Simulation summary

Q: What does CHGNet 0.3.0 (machine-learned potential) give for NiAs-type AlAs [P63/mmc] (+2% biaxial strain in the (0001) plane)?
A: The mean atomic volume is 18.8 Å³/atom.
In experiments on unstrained AlAs (F-43m), the volume is 22.67 Å³/atom (diffraction).

Q: What does DFT (PBEsol) give for Ca2V2Ni11Pd [I4/mmm] (at 6 GPa)?
A: The density of states N(E) averaged over approximately EF ± 0.4 eV is 0.853 states/eV per atom.

Task: estimate the LAK result for β-AgAlO2 (remark: doubtful: it includes the strain energy of another functional's geometry).
Answer: formation energy -2.23 eV/atom

Q: What does BLYP give for Ba2Sc2P2O [I4/mmm]?
A: The density of states N(E) averaged over approximately EF ± 0.2 eV is 0.617 states/eV per atom.

Q: What does MACE-MPA-0 (machine-learned potential) give for Cd3Pb3Se2Te4 [Cm]?
A: The formation energy is -0.42 eV/atom.

Task: estimate the r²SCAN+D3(BJ) result for C8H6N2O2S4 [P-1] (at 1.5 GPa).
Answer: CBM effective mass 0.79 m_0

Q: What does r2SCAN meta-GGA give for SrLaRu2Si2 [P4mm]?
A: The mean atomic volume is 22.5 Å³/atom.

Task: estimate the DFT (PBEsol) result for Fe2Co2Sn [R-3m].
Answer: theoretical band-gap energy 0.00 eV

Task: estimate the HSE06+D3(BJ) result for TeO2Cl2 [Fdd2].
Answer: formation energy -0.36 eV/atom

Q: What does DFT (PBEsol) give for FeIr2Co [Pmmn] (+2% biaxial strain in the (001) plane)?
A: The density of states N(E) averaged over approximately EF ± 0.2 eV is 1.249 states/eV per atom, the DOS spin polarization near EF is 25.33 %, the maximum site-projected spin moment is 2.077 μB, the ΔE vs. the undeformed cell is 16.52 meV atom⁻¹ and the average in-plane normal stress (+ tensile, − compressive) is 10.56 GPa.

Task: estimate the PET-OMat-S (machine-learned potential) result for Pt4Cu2InGa [I4/mmm].
Answer: formation energy -0.40 eV/atom

Task: estimate the HSE06@PBE result for chalcopyrite LiAlTe2.
Answer: theoretical band-gap energy 2.98 eV

Q: What does SevenNet-l3i5+D3(BJ) (machine-learned potential) give for geikielite (MgTiO3) [R-3] (-4.5% uniaxial strain along [0001], other dimensions held)?
A: The ΔE vs. the undeformed cell is 17.26 meV atom⁻¹ and the σ (uniaxial, tension positive) is -12.22 GPa.

Q: What does DFT-LDA give for zinc-blende ZnS?
A: The total energy per atom referenced to the wurtzite (B4) structure is -3.27 meV atom⁻¹.

Q: What does rev-vdW-DF2 give for PtNO2F6 [Cmmm] (+1.6% uniaxial strain along [010])?
A: The theoretical band-gap energy is 0.00 eV.

Task: estimate the HSE06 hybrid DFT result for LaMnPtGe2 [I-4m2] (-1% biaxial strain in the (001) plane).
Answer: magnetic moment per atom 0.00 μ_B/atom

Q: What does PET-OMat-S (machine-learned potential) give for TiNb5Si3 [R3]?
A: The elastic stiffness coefficient c44 is 55.07 GPa, the Voigt-Reuss-Hill Poisson ratio ν_VRH is 0.414, the isotropic aggregate VP is 5.333 km/s, the polycrystalline shear wave velocity is 2.043 km/s and the elastic-constant Debye temperature TD is 264.9 K.

Task: estimate the DFT-LDA result for HfTi5C4 [P3m1] (at 16 GPa).
Answer: density of states N(E) averaged over approximately EF ± 0.2 eV 0.336 states/eV per atom

Task: estimate the PET-OMat-S (machine-learned potential) result for Cs2PdS2 [Cmc21].
Answer: mean atomic volume 31.0 Å³/atom

Task: estimate the DFT-LDA result for bct Sn [I4/mmm].
Answer: elastic-constant Debye temperature TD 141.0 K
In experiments on Sn (white, I41/amd), the Debye temperature is 195 K.

Task: estimate the r2SCAN meta-GGA result for Ti4C5 [I4/m] (on the lattice of Ti4N5).
Answer: mean NN distance 2.056 Å and first-shell ⟨d⟩ at the C site 2.086 Å

Q: What does r2SCAN meta-GGA give for WGe2 [I4/mmm]?
A: The formation energy is 0.13 eV/atom.

Q: What does r2SCAN meta-GGA give for Ti2S3 [R-3] (+3% uniaxial strain along [11-20])?
A: The density of states N(E) averaged over approximately EF ± 0.2 eV is 0.619 states/eV per atom, the ΔE vs. the undeformed cell is 6.650 meV atom⁻¹ and the σ (uniaxial, tension positive) is 3.888 GPa.

Q: What does MS0 give for LaYAl2 [Fm-3m]?
A: The formation energy is -0.41 eV/atom.

Task: estimate the HSE06 hybrid DFT result for CaZrO3 [R-3c].
Answer: theoretical band-gap energy 5.56 eV

Task: estimate the DFT (PBEsol) result for Cd2Pb2Sb3P [C2] (on the lattice of Cd2Ge2Sb3P).
Answer: mean NN distance 2.761 Å and mean distance between the lead site and the 4 closest atoms 3.042 Å

Q: What does r2SCAN meta-GGA give for LaAuZn2Si [Imm2] (+1.2% uniaxial strain along [100])?
A: The mean atomic volume is 19.4 Å³/atom.

Task: estimate the HSE06 hybrid DFT result for Ca2BiNbO6 [C2/m].
Answer: CBM effective mass 0.47 m_0

Task: estimate the r2SCAN meta-GGA result for Rb2NaNiF6 [Fm-3m].
Answer: magnetic moment per atom 0.10 μ_B/atom

Task: estimate the MACE-MPA-0 (machine-learned potential) result for Ca2Ir2Al [Immm] (+0.75% uniaxial strain along [001]).
Answer: mean atomic volume 20.8 Å³/atom

Task: estimate the HSE06 hybrid DFT result for K2CuC2O6 [Fdd2] (at 3 GPa) (remark: doubtful).
Answer: CBM effective mass 8.67 m_0

Task: estimate the DFT (PBEsol) result for CoNiAgAl3 [P4mm].
Answer: mean atomic volume 13.0 Å³/atom